Calculated properties

Compound; Symmetry; Functional; Remark; Lattice parameter a [Å]; observed
Br1 Hg1; I4/mmm; HSE06+D3; doubtful: two programs disagree under rev-vdW-DF2; 4.765; a = 4.65, c = 11.1 Å